DFT results

PET-MAD-S 1.6 (machine-learned potential) predicts that tetragonal SnSi4Ge5 (space group I-4m2, no. 119) (uniaxial [110] strain of +0.5%) has a volume of 23 Å³/atom.

PET-OMAD-S (machine-learned potential) gives GaAl2 (space group C2/c) (at 4 GPa) a volume of 16 Å³/atom.

DFT-PBE predicts that monoclinic Pt3Cd3Ga2 (space group Pm, no. 6) has a volume of 20 Å³/atom.

MACE-MPA-0 (machine-learned potential) predicts that Ni4SiGe (space group P-6m2) has a volume of 11 Å³/atom.

MACE-MPA-0 (machine-learned potential) predicts that monoclinic YScTa2O8 (space group P2, no. 3) (uniaxial [010] strain of +0.8%) has a volume of 13 Å³/atom.

When PbCO3 (Pnma) is measured, the volume is 13.50 Å³/atom (diffraction). r2SCAN+rVV10 gives cerussite (PbCO3) (space group Pnma) a volume of 13 Å³/atom.

DFT (LDA) predicts that rhodplumsite (Rh3Pb2S2) ((0001) in-plane biaxial strain of -2%) has a volume of 18 Å³/atom.

SevenNet-0 (machine-learned potential) gives orthorhombic Pb2TiSnO6 (space group Pmm2, no. 25) ((001) in-plane biaxial strain of +1%) a volume of 14 Å³/atom.

As measured, unstrained Sb2Pb2O7 (Fd-3m) has a volume of 12.78 Å³/atom (diffraction). DFT-PBE predicts that cubic Sb2Pb2O7 (space group Fd-3m, no. 227) (uniaxial [110] strain of -1%) has a volume of 14 Å³/atom.

Measurements on unstrained Mo4GaSe8 (F-43m) find a volume of 20.26 Å³/atom (diffraction). DFT-PBEsol predicts that Mo4GaSe8 (space group F-43m) (-0.5% biaxial strain in the (111) plane) has a volume of 20 Å³/atom.

DFT (LDA) predicts that orthorhombic Sn2PbSi (space group Pmm2, no. 25) ((001) in-plane biaxial strain of -1.5%) has a volume of 30 Å³/atom.

revTPSS predicts that tetragonal YRh2Si2 (space group I4/mmm, no. 139) (at 6 GPa) has a volume of 16 Å³/atom.

DFT-PBE gives rhombohedral Al2PAs (space group R3m, no. 160) ((0001) in-plane biaxial strain of -1.5%) a volume of 22 Å³/atom.

DFT-PBEsol predicts that TiTaO4 (space group P-4m2) (at 2.5 GPa) has a volume of 10 Å³/atom.

DFT (r2SCAN) gives MgHgZn2Te4 (space group P-4m2) a volume of 32 Å³/atom.

DFT-PBE predicts that tetragonal K2TaBiO6 (space group P4/mmm, no. 123) has a volume of 14 Å³/atom.